Computed values

PET-OMat-S (machine-learned potential) gives Cd2SSe3Sn in Cm, #8 a transverse speed of sound in a polycrystal of 1.567 km/s and an elastic Debye temperature of 166.7 K.
DFT (PBEsol) gives Ca2PtNiGe2 in P-4m2 (remark: without LO-TO splitting) a top optical phonon of 222 cm-1.
WC predicts that Pb5S2SeTe2 in C2/m has a hole mass (harmonic mean over directions) of 0.144 m_e.
DFT (PBEsol) predicts that Rh2RuTa in P4/mmm, #123 (remark: without LO-TO splitting) has a top optical phonon of 222 cm-1.
optB86b-vdW predicts that InScO2 in R-3m has a volume of 15.4 Å³/atom.
Experimentally, Mo (Im-3m) has a product of resistivity and mean free path of 6.2 10⁻¹⁶ Ω m² (film, 295 K, by Fuchs' model, Fuchs-Sondheimer fit of resistivity against thickness). Experimentally, unstrained Mo (Im-3m) has a plasma energy of 7.5 eV. DFT (PBEsol) gives molybdenum (+0.5% uniaxial strain along [110]) a density of states within about 0.2 eV of the Fermi level of 0.619 states/eV per atom, a mean Fermi velocity of 8.024 10⁵ m/s, a Drude plasma energy (mean over directions) of 8.789 eV, a resistivity times mean free path, ρλ (mean over directions) of 5.931 10⁻¹⁶ Ω m², an energy relative to the unstrained cell of 0.421 meV/atom and a uniaxial stress, positive in tension of 1.659 GPa.
GFN1-xTB (tight binding) gives ordered Sn0.3Si0.7 in I-4m2, #119 (-1.5% biaxial strain in the (001) plane, other dimensions held) (remark: without LO-TO splitting) a top optical phonon of 465 cm-1.
DFT (PBEsol) predicts that KLi2S2SbSe2 in Fmm2, #42 has a longitudinal speed of sound in a polycrystal of 3.504 km/s, a transverse speed of sound in a polycrystal of 1.935 km/s and an elastic Debye temperature of 219.9 K.